DFT results

DFT-r2SCAN run on calcium cyanamide (R-3m) finished: electron effective mass for density of states calculations = 0.632 m₀, m*e along the lightest axis = 0.515 m₀, heaviest principal electron mass = 0.982 m₀, smallest vertical energy difference between the electron band and the next band near the CB edge = 2.67 eV, hole density-of-states effective mass = 1.975 m₀, mh* along the lightest direction = 0.605 m₀
DFT-PBEsol run on Ba3BiN (Pm-3m) finished: ΔEf = -0.8 eV per atom
r2SCAN+rVV10 run on BaAg2Bi2 (P4/nmm) finished: ΔEf = -0.5 eV per atom
DFT-r2SCAN run on LaYO2Te (Cmcm) finished: magnetic moment = 0.0 Bohr magnetons per atom
DFT-HSE06 run on LiZnP (P4/nmm) finished: theoretical minimum direct band gap = 2.06 eV
r2SCAN, averaged at 300 K run on NaLiPdS2 (Imm2) finished: direction-averaged hole mass = 1.22 m₀
Boltzmann equation in PET-MAD, on a structure that the potential relaxed and DFT didn't run on half-Heusler TaFeSb (F-43m), temperature: 300 finished: orientationally averaged κph at T = 300 K from the BTE with MLIP force constants = 28.01 W/mK, BTE-calculated κ_latt in the direction of easiest heat flow at 300 K (ML interatomic potential) = 28.01 W/mK, lattice thermal conductivity along the least conductive direction at 300 K (BTE, machine-learned potential) = 28.01 W/mK, ratio of maximum to minimum directional lattice thermal conductivity at 300 K from the Boltzmann transport equation with a machine learning interatomic potential = 1.00, average isotopically pure lattice thermal conductivity at 300 K (BTE, machine-learning potential) = 28.20 W/mK, mean relative phonon linewidth at 300 K (BTE, machine-learning potential) = 0.4 %; vs experiment: thermal conductivity 8.8 W/(m K) (polycrystal, 295 K, laser flash)
r2SCAN+rVV10 run on TaSeF3 (Cc) finished: ΔEf = -2.6 eV per atom
DFT-r2SCAN run on TiTa2Re (Fm-3m) finished: max. atomic moment = 0.82 μB, saturation magnetic polarisation Js = 0.00 T, absolute DOS spin polarization at EF = 0.0 %, min(E_non-FM) − EFM = -37 meV per magnetic atom
r2SCAN+rVV10 run on ordered K0.5Na2Li0.5Bi (R-3m) finished: magnetic moment = 0.0 Bohr magnetons per atom
r2SCAN+rVV10 run on K2Au3 (Immm) finished: crystallographic density Dx = 8.45 g/cm³, E_hull (compound itself excluded from the hull) = -25 meV per atom, cohesion energy = 2.97 eV per atom, Fermi-level density of states = 0.20 per eV per atom
r2SCAN+rVV10 run on KGe2SbTe4 (C2/m) finished: wavenumber of the softest optical phonon = 40 cm-1, highest phonon frequency at Γ with the non-analytical term correction = 172 cm-1
r2SCAN+rVV10 run on Cs2PdCl2F2 (Cmmm) finished: average volume per atom = 27 A^3/atom
DFT-r2SCAN run on KLa2PaO6 (P-3m1) finished: crystallographic density Dx = 6.64 g/cm³, E_hull (compound itself excluded from the hull) = 17 meV per atom, cohesion energy = 6.74 eV per atom
a calculation of effective masses (r2SCAN on HSE06's structure, without spin-orbit coupling) run on SrZnO2 (Pnma) finished: direction-averaged hole mass = 2.32 m₀, electron effective mass for density of states calculations = 0.34 m₀, m*e along the lightest axis = 0.31 m₀, heaviest principal electron mass = 0.39 m₀, splitting between the lowest and next conduction bands at the conduction band minimum = 1.70 eV, hole density-of-states effective mass = 7.33 m₀
DFT-r2SCAN run on MgRhGe (Pnma) finished: ΔEf = -0.6 eV per atom
r2SCAN+rVV10, for the best-conducting or the mean polarisation run on NaCa2N (R-3m) finished: interband onset energy (interband ε₂ = 1, best-conducting or average polarisation) = 2.04 eV, lowest plasmon energy for the most conductive or the average polarisation = 2.18 eV
harmonic phonons (r2SCAN+U, with PBE+U's Born charges) run on lithium chromium oxide (P4/mmm) finished: lowest optical phonon frequency at Γ from r2SCAN+U (negative if imaginary) = 307 cm-1, ω_max(Γ) (r2SCAN+U, no LO-TO splitting) = 615 cm-1, wavenumber of the softest cell-doubling mode from r²SCAN+U (negative when imaginary) = 175 cm-1, lowest phonon frequency ω_min in r2SCAN+U (negative if imaginary, otherwise set to 0) = 0 cm-1, upper limit of the r²SCAN+U phonon spectrum = 833 cm-1, mean phonon wavenumber at the r²SCAN+U level = 417 cm-1; vs experiment: LiCrO2 (R-3m): highest zone-centre phonon 589 cm⁻¹ (powder, Raman scattering at ambient conditions)
r2SCAN+rVV10 run on RbKSe3 (Cmc21) (remark: without LO-TO splitting) finished: top zone-centre optical mode = 254 cm-1
DFT-r2SCAN run on Sr2CoO3 (C2/m) (remark: the magnetic order is undecided) finished: magnetic moment = 0.3 Bohr magnetons per atom
r2SCAN+rVV10 run on ScTaS4 (P2/m) (remark: without LO-TO splitting) finished: top zone-centre optical mode = 366 cm-1
r2SCAN, of the electrons alone, at long wavelengths run on Ba2IrTaO6 (Fm-3m) finished: optical anisotropy Δn = 0.000, index of refraction (n) = 2.451
r2SCAN+rVV10 run on CsRbI2 (R-3m) finished: average volume per atom = 52 A^3/atom
DFT-r2SCAN run on tristrontium uranate (P21/c) finished: theoretical minimum direct band gap = 2.50 eV
r2SCAN+D4 run on TeCl2F2 (P-421m) finished: average volume per atom = 23 A^3/atom
DFT-r2SCAN run on Ag5Te2Br (P4/ncc) finished: average volume per atom = 24 A^3/atom
DFT (LDA) run on SrPd2Ga2 (I4/mmm), compare: mixture finished: DFT-LDA bandgap Eg = 0.00 eV
r2SCAN with independent particles and G0W0's gap run on TiSnO4 (Cmmm) finished: high-frequency dielectric constant ε∞ in the independent-particle approximation = 4.57
r2SCAN, from the optical spectrum run on hafnium tritelluride (P21/m), wavelength: 633, thickness: 10 finished: plasma frequency ωp of the free electrons = 3.55 eV
r2SCAN+rVV10 run on Sc3As2Te (P-3m1) finished: ΔEf = -1.6 eV per atom
DFT-r2SCAN run on Li3PS4 (Cm) (remark: without LO-TO splitting) finished: top zone-centre optical mode = 544 cm-1
Boltzmann equation in r2SCAN+rVV10 run on PdSeS (P21) finished: directionally averaged lattice thermal conductivity κL at 300 K from the r2SCAN phonon BTE = 15.22 W/mK, r2SCAN BTE phonon thermal conductivity κph in the direction of poorest heat conduction at 300 K = 3.10 W/mK, off-diagonal share of the lattice thermal conductivity at 300 K from r2SCAN Boltzmann transport = 0.0 %